Simulation summary

Mg3ZnO4 in Cmmm, Ag substituting for Zn, 1 in 4 | PBE+D3(BJ) | net spin moment of the cell 1 μB | largest spin moment on one atom 0.409 μB
ordered AlAs<sub>0.8</sub>Sb<sub>0.2</sub>(11-20) surface in R3m, 8.2 Å thick film | revPBE+D3(BJ) (remark: doubtful: it includes the strain energy of another functional's geometry) | surface energy 0.98 J/m²
PdCu<sub>3</sub>Zr<sub>3</sub>Si<sub>2</sub> in P-62m | GGA-PBEsol | energy of formation -0.64 eV per atom
InPd<sub>2</sub>Sb, (100) slab, with a thickness of about 8 Å, orientation given in the ordered crystal's own axes | GGA-PBE | density of states within about 0.2 eV of the Fermi level 0.454 states/eV per atom
Ca<sub>2</sub>NH(11-20) surface in P-3m1, 5.3 Å thick film | MACE-MPA-0 (machine-learned potential) | surface energy 1.04 J/m²
hcp Pd(0001) surface in P6<sub>3</sub>/mmc, 18.5 Å thick film | GGA-PBEsol | density of states within about 0.2 eV of the Fermi level 2.433 states/eV per atom
θ-TaN, neutral H at an interstitial site, supercell of 36 atoms | MS2 | density of states within about 0.4 eV of the Fermi level 0.081 states/eV per atom
ordered Si<sub>0.75</sub>Ge<sub>0.25</sub>(010) surface in Imm2, H-terminated 6.4 Å slab | SevenNet-0 (machine-learned potential) | surface energy relative to the bulk and H2 molecules 0.015 J/m²
SnAg<sub>3</sub>P<sub>7</sub>(010) surface in P2<sub>1</sub>/m, 16.5 Å thick film | r2SCAN+D3(BJ) | electron affinity 4.92 eV
Ba<sub>6</sub>N<sub>2</sub>BiSb in P-6m2 | PET-OMAD-S (machine-learned potential) | volume 32.7 Å³ per atom
PtSeTe in P3m1, neutral Se-site vacancy, supercell of 27 atoms | GGA-PBE (remark: doubtful) | density of states within about 0.4 eV of the Fermi level 0.359 states/eV per atom
ordered W<sub>0.5</sub>Mo<sub>0.5</sub>Te<sub>2</sub> in P2<sub>1</sub>/m, substitutional Sb on the Te site (site 1 of 4), x_Sb = 6.25% | GGA-PBE | density of states within about 0.4 eV of the Fermi level 0.321 states/eV per atom
TaTiSi<sub>4</sub> in Amm2, neutral Ti-site vacancy, 30-atom cell, chemical potentials of the pure elements | r²SCAN | defect formation energy 2.03 eV
Sc<sub>2</sub>F<sub>3</sub>Br<sub>3</sub>, substitutional Te on the Br site in a sheet, 1/12 substitution | WC | net spin moment of the cell 1 μB | largest spin moment on one atom 0.701 μB
Rb<sub>2</sub>SiF<sub>6</sub>(110) surface in Fm-3m, 9.2 Å thick film | HSE06@PBE | calculated smallest direct gap 8.642 eV
AlGaIrRu(110) surface in P4mm, 8.5 Å thick film | MS2 | density of states within about 0.2 eV of the Fermi level 0.662 states/eV per atom
chalcopyrite InAgSe<sub>2</sub>(110) surface in I-42d, 6.6 Å thick film | GGA-PBE | electron affinity 4.31 eV
θ-CuAl<sub>2</sub>(101) surface in I4/mcm, 5.6 Å thick film | vdW-DF-cx (remark: doubtful: it includes the strain energy of another functional's geometry) | surface energy 1.54 J/m²
Al<sub>5</sub>Ag<sub>2</sub> in R-3m, neutral Al-site vacancy (site 1 of 3), 28-atom cell, Al-rich growth conditions | MACE-MPA-0 (machine-learned potential) | defect formation energy 0.71 eV
Al<sub>2</sub>CuCo(100) surface in Pmn2<sub>1</sub>, 8.3 Å thick film | GGA-PBEsol | mean distance to the nearest neighbour 2.419 Å | distance between the film's outermost nuclei 6.825 Å | shortest distance between two atoms 2.347 Å
ZnBaF<sub>4</sub> in Cmc2<sub>1</sub> | B3LYP | calculated band gap 7.33 eV
NbTi<sub>2</sub>N<sub>3</sub>(001) surface in I4/mmm, 12.9 Å thick film | GGA-PBE | work function 3.17 eV
tetragonal SrTiO3 in I4/mcm | r²SCAN | volume 11.9 Å³ per atom [experiment: volume 11.84 Å³/atom (diffraction)]
2H-WSSe, freestanding sheet, 3-layer slab | PBE+D3(BJ) | cleavage energy 0.66 J/m²
Ru<sub>2</sub>YP<sub>2</sub>(100) surface in I4/mmm, 8.0 Å thick film | AM05 (remark: doubtful: it includes the strain energy of another functional's geometry) | surface energy 2.24 J/m²
hexagonal FeTe(10-10) surface in P6<sub>3</sub>/mmc, 14.3 Å thick film | LDA | work function 4.83 eV [experiment: FeTe (P4/nmm): work function 4.43 eV (film, 10 layers, (001) face, UPS)]
Al<sub>2</sub>GaB<sub>2</sub>N<sub>5</sub> in R3m, substitutional Cd on the Ga site, 1/4 substitution | GGA-PBEsol | lattice constant a 2.920 Å | lattice constant c 36.39 Å | mean distance from the doped site to its 4 nearest neighbours 2.066 Å | change in volume per atom 1.677 %
MoTiC in P3m1, neutral Ti self-interstitial, 27-atom cell, chemical potentials of the pure elements | GGA-PBEsol | defect formation energy 5.12 eV
ordered Hf<sub>0.75</sub>Ti<sub>0.25</sub> in Imm2 | GGA-PBEsol | density 11.88 g/cm³ | mean distance to the nearest neighbour 3.009 Å | lattice constant a 3.106 Å | lattice constant b 9.785 Å | lattice constant c 5.365 Å | mean distance from Hf to its 12 nearest neighbours 3.069 Å
ordered AlAs<sub>0.5</sub>Sb<sub>0.5</sub> in P-4m2, substitutional Sn on the As site, 1/8 substitution | GGA-PBEsol | lattice constant a 4.212 Å | lattice constant c 5.955 Å | mean distance from the doped site to its 4 nearest neighbours 2.642 Å | change in volume per atom 1.546 %
rhombohedral GeSe in R3m, sheet, 1 layer | vdW-DF-C09 (remark: doubtful: it includes the strain energy of another functional's geometry) | energy of formation -0.07 eV per atom
ordered Ge<sub>0.5</sub>Si<sub>0.5</sub>O<sub>2</sub>(110) surface in C222<sub>1</sub>, 15.0 Å thick film | GGA-PBE (remark: doubtful: it includes the strain energy of another functional's geometry) | surface energy 1.00 J/m²